| compound | symmetry | case | observed | functional | result |
|---|---|---|---|---|---|
| rhombohedral CrTiO3 | R-3 | - | - | DFT-LDA | density of states within about 0.2 eV of the Fermi level 0.373 states/eV per atom; spin polarisation near the Fermi level 19.53 %; largest spin moment on one atom 1.995 μB |
| monoclinic TiW2ZrSi4 | Pm | - | - | GGA-PBE | volume 15 Å³ per atom |
| 2H-WSe2 | - | -0.8% uniaxial deformation along [1-100] | unstrained WSe2 (P63/mmc): volume = 20.26 Å³/atom (diffraction) | GFN1-xTB (tight binding) | volume 19 Å³ per atom |
| monoclinic LuLaRb2S4 | C2/m | - | - | GGA-PBE | hole mass (harmonic mean over directions) 0.668 m_e |